When AlB3N4 (P-43m) is calculated with rev-vdW-DF2, the volume is 7.1 A^3/atom.

When ordered In0.125Ga0.125Al0.75P0.75As0.25 (Cm) is calculated with PBEsol, the volume is 21.6 A^3/atom.

As measured, O2Sn (P42/mnm) has a volume of 11.92 Å³/atom (diffraction). When rutile O2Sn is calculated with PBEsol, the volume is 12.2 A^3/atom.

When N5TaTi2VZr (Imm2) is calculated with AM05 (remark: doubtful), the volume is 10.0 A^3/atom.

When ordered In0.8Al0.2As0.4P0.4Sb0.2 (C2) is calculated with PBEsol, the volume is 26.9 A^3/atom.

When ZrTi (P-3m1) is calculated with EAM (force field), the volume is 20.6 A^3/atom.

We ran PBE on SnGeSi14 (Amm2) and found that its volume is 21.5 A^3/atom.

We ran LDA on Al3Ga2N6Sc (Cm) and found that its volume is 11.1 A^3/atom.